LDA gives LaAu$_{5}$ (P6/mmm) a calculated energy gap of 0.0 eV.
DD-r2SCANH gives Pb$_{3}$S$_{2}$BrCl (Cm) a calculated energy gap of 2.5 eV.
optB86b-vdW gives Al4BAs5 (R3m) a calculated energy gap of 0.4 eV.
HSE06 predicts that MgCd$_{3}$S$_{3}$Se (P3m1) (at a pressure of 3 GPa) has a calculated energy gap of 2.1 eV.
HSEsol predicts that Nb$_{6}$WZn (I4/mmm) has a calculated energy gap of 0.0 eV.
HISS predicts that chalcopyrite MgGeSb$_{2}$ has a calculated energy gap of 1.3 eV.
HSE06 predicts that CdNiSnSe$_{4}$ (I$\bar{4}$) (remark: not the ground state; doubtful: the run may have ended in a false, metastable or unconverged electronic or spin state) has a calculated energy gap of 0.0 eV.
LDA gives PdCoO$_{2}$ delafossite ([1$\bar{1}$00] axis strained uniaxially by +1.5%) a calculated energy gap of 0.0 eV. In experiments on unstrained PdCoO2 (R-3m), the band gap is 0 eV (a metal, no gap).